Simulation summary

DFT-LDA gives HfSSe3W (space group P3m1, #156) (remark: doubtful: it includes the strain energy of another functional's geometry) a ΔHf of -0.93 eV per atom. PET-MAD-S 1.6 (machine-learned potential) gives Rb3Ca2Cl7 (space group I4/mmm) a volume of 32.3 Å3/atom. optB88-vdW gives AsPSe3 (space group C2/m, #12) a volume of 24.1 Å3/atom. DFT (PBE) gives fluorite-type Ga2Pt (at the lattice parameters of PtAl2) a density of states N(E) averaged over approximately EF ± 0.2 eV of 0.372 states/eV per atom and a mean Fermi velocity ⟨vF⟩ of 10.76 10⁵ m/s. DFT (PBEsol) gives O8Si3Ti (space group R-3m, #166) (-2.25% biaxial strain in (11-20), no Poisson relaxation) a nearest-neighbor distance averaged over all atoms of 1.634 Å, a shortest Si nearest-neighbour distance of 1.614 Å and a maximum first-shell Si–neighbour separation r_max of 1.630 Å. DFT (PBE) predicts that Bi2Ge2Te5 (space group Cm, #8) (under biaxial strain of +1% in the (100) plane) has an elastic strain energy of 1.622 meV atom⁻¹ and a mean in-plane stress σ∥ (positive = tensile) of 0.771 GPa. SevenNet-0 (machine-learned potential) predicts that O4PtRh (space group Pmmm, #47) has a volume of 11.2 Å3/atom. DFT-LDA predicts that Ga3InN3Sb (space group P3m1, #156) (under biaxial strain of +2% in the (0001) plane) has a theoretical band-gap energy of 0.00 eV. DFT-LDA predicts that Si2TaTi (space group P4/mmm, #123) has a volume of 15.9 Å3/atom. DFT (PBEsol) predicts that CMo4P2 (space group P-62m, #189) has a volume of 13.1 Å3/atom. DFT (PBE) gives antiperovskite CInSc3 (remark: doubtful) a density of states N(E) averaged over approximately EF ± 0.2 eV of 0.153 states/eV per atom. RPBE gives ilmenite cadmium metastannate (space group R-3, #148) a me* of 0.18 m_e. MACE-MPA-0 (machine-learned potential) predicts that ordered Hf0.5Ti0.5NbO4 (space group Cmm2, #35) (+3% uniaxial strain parallel to [001]) has an elastic strain energy of 6.256 meV atom⁻¹ and a uniaxial stress (tension positive) of 5.590 GPa. DFT (PBEsol) predicts that FeLa2O6Ti (space group P4/mmm, #123) has a volume of 11.4 Å3/atom. DFT (PBEsol) gives Mn3PtNi2Sb3 (space group P3m1) (-2% biaxial strain in the (0001) plane) a net magnetization of 1.33 μ_B/atom. PET-OMat-S (machine-learned potential) gives KTe (space group P-62m) a volume of 44.2 Å3/atom. As measured, KTe (P-62m) has a volume of 43.66 Å³/atom (diffraction). PW91 gives an atomically thin sheet of H2MnO2 (biaxial strain ε∥ = -1%) (remark: without LO-TO splitting) a highest-frequency Γ mode without LO–TO splitting of 3654 cm-1. DFT (PBE) gives η2-AlCu (space group C2/m, #12) (under biaxial strain of -2.4% in the (100) plane) a volume of 13.7 Å3/atom. When unstrained AlCu (C2/m) is measured, the volume is 14.03 Å³/atom (diffraction). r2SCAN+rVV10 predicts that BiTaC2 (space group R3m) has a theoretical lowest direct bandgap of 1.574 eV. GW (G₀W₀@PBE) gives ordered GaP0.25As0.75 (space group P3m1, #156) (at a pressure of 1.5 GPa) a theoretical band-gap energy of 1.29 eV. In the lab, GaP0.25As0.75 (alloy, F-43m) shows a band gap of 1.72 eV (film, photoluminescence). r2SCAN meta-GGA predicts that antifluorite magnesium germanide (at a pressure of 1 GPa) has a me* of 0.24 m_e. Measurements on Mg2Ge (CaF2 type, Fm-3m) at ambient pressure find an electron mass of 0.18 m_e (lowest conduction subband at X). DFT (PBEsol) gives AsBiGaP (space group P3m1, #156) (at the lattice parameters of InGaPAs) a nearest-neighbor distance averaged over all atoms of 2.569 Å and a mean bond length between the Bi site and its 4 nearest neighbours of 2.853 Å. DFT (PBEsol) gives CuORb (space group I4/mmm, #139) a theoretical density of 4.263 g/cm³, a nearest-neighbor distance averaged over all atoms of 2.155 Å, a lattice constant a of 9.423 Å, a unit-cell edge length c of 5.791 Å and a mean bond length between the Rb site and its 4 nearest neighbours of 2.866 Å. In experiments on it, a = 9.541, c = 5.812 Å (diffraction). DFT (PBEsol) gives ordered Hf1.5Zr0.5CN (space group Pm, #6) (+0.5% uniaxial strain parallel to [001]) a volume of 11.9 Å3/atom. r2SCAN meta-GGA predicts that ordered SrHf0.5Ti0.5O3 (space group Amm2, #38) (under biaxial strain of +0.75% in the (001) plane) has a lattice constant a of 8.020 Å, a unit-cell edge length b of 5.755 Å, a unit-cell edge length c of 5.711 Å, a theoretical density of 6.270 g/cm³, a nearest-neighbor distance averaged over all atoms of 2.095 Å and a shortest O nearest-neighbour distance of 1.878 Å. PET-MAD-S 1.6 (machine-learned potential) gives alpha-Si3N4 (space group P31c) (-1% biaxial strain in the (0001) plane) an elastic strain energy of 3.128 meV atom⁻¹ and a mean in-plane stress σ∥ (positive = tensile) of -4.854 GPa. PET-OMat-S (machine-learned potential) predicts that RuWO5 (space group Amm2) has a wavenumber of the lowest-lying optical phonon at the Brillouin zone centre (negative if imaginary) of 99.36 cm-1. DFT (PBE) gives ordered In0.5Al0.5P0.5Sb0.5 (space group P3m1, #156) a lattice constant a of 4.254 Å, a unit-cell edge length c of 7.136 Å, a theoretical density of 4.374 g/cm³, a nearest-neighbor distance averaged over all atoms of 2.585 Å, a shortest Al nearest-neighbour distance of 2.534 Å and a maximum first-shell Al–neighbour separation r_max of 2.688 Å. RPBE predicts that HfPtSi2 (space group Pmn21, #31) (under biaxial strain of +3% in the (100) plane) has a theoretical band-gap energy of 0.00 eV. DFT (PBE) predicts that GaLuN3Y (space group Imm2, #44) (at a pressure of 6 GPa) has a maximum first-shell Y–neighbour separation r_max of 2.399 Å and a relative change in volume ΔV/V0 of -3.299 %. PBE+D3 gives ordered Ca0.5Sr0.5SnO3 (space group I-42m, #121) (remark: doubtful: it includes the strain energy of another functional's geometry) a ΔHf of -2.16 eV per atom. PBE+D3(BJ) predicts that BiTe4V (space group Pmn21, #31) has a volume of 28.6 Å3/atom.